Computed values

With PBE+U, we obtain for VGaSe4 in Cmmm a magnetic moment per atom of 0.1 μB per atom.

With WC, we obtain for AlFe2Mn in I4/mmm (-1% biaxial strain parallel to (100)) (remark: doubtful) a magnetic moment per atom of 0.3 μB per atom. Experiment gives unstrained AlFe2Mn (Fm-3m) a saturation moment per atom of 0.395 μB (magnetization).